DFT results

[r2SCAN+rVV10] ordered LaTe0.75S0.25 [R-3m]: states at the Fermi level per eV per atom of its element (La 5d) = 0.79, states at the Fermi level per eV per atom of its element (La 4f) = 0.18, states at the Fermi level per eV per atom of its element (Te 5s) = 0.004, states at the Fermi level per eV per atom of its element (Te 5p) = 0.063, states at the Fermi level per eV per atom of its element (S 3p) = 0.040
[r2SCAN] Y3Mg3AgGa2 [P-62m]: electrons per atom (filled shells, Ga 4p) = 3.0, band centre from the Fermi level (filled shells, Ga 4p) = -1.50 eV
[r2SCAN+rVV10] RbYNb6Cl18 [R3]: volume = 24 Å³/atom
[r2SCAN] Al2O3 (aluminum oxide) [R3m]: electron density of states mass = 0.39 m_e, effective density of conduction states at 300 K = 6e+18 per cm³, distance to the next conduction band = 3.41 eV, hole mass = 0.90 m_e, hole density of states mass = 1.1 m_e, effective density of valence states at 300 K = 2.8e+19 per cm³
[r2SCAN] DyNiGa2 [Cmcm]: plasma frequency = 4.01 eV, rms Fermi velocity = 5.40 ×10⁵ m/s, resistivity times mean free path = 17.4 ×10⁻¹⁶ Ω m², lowest plasma frequency = 3.21 eV, highest plasma frequency = 4.87 eV, resistivity times mean free path along best axis = 11.8 ×10⁻¹⁶ Ω m²
[r2SCAN] Mo5Mn [Cmmm]: colour CIELAB (L*) = 82, colour CIELAB (a*) = 1, colour CIELAB (b*) = 4, colour CIELAB (C*) = 5
[r2SCAN+U+rVV10] Rb2MnCl4F2 [I4/mmm]: volume = 24 Å³/atom
[r2SCAN] Sr2Ni2In [C2/c]: absorption of a small sphere in water (400 to 700 nm) = 23 μm²/μm³, absorption of a small sphere in water (700 to 1350 nm) = 5.4 μm²/μm³
[r2SCAN+rVV10] C18H14N2S4 [P2_1/c]: electrons per atom (filled shells, S 3p) = 3.8, band centre from the valence band top (filled shells, S 3p) = -4.49 eV
[r2SCAN+U] Ca2Mn3O8 [C2/m]: gap slope with pressure = 18.6 meV/GPa, calculated gap slope with log volume = -2.66 eV, calculated least direct gap slope with log volume = -2.44 eV, log moment slope with log volume = 0.42, hydrostatic bulk modulus = 143 GPa [lab value: bulk modulus = 130 GPa (monoclinic layered, 120 K, high-pressure neutron powder diffraction)]
[r2SCAN] La2PdGa3 [Fmmm]: interband ε2 (3 eV) = 9.1, interband ε2 (5 eV) = 8.8
[r2SCAN] SrIr2Si2 [I4/mmm]: formation energy = -1.0 eV/atom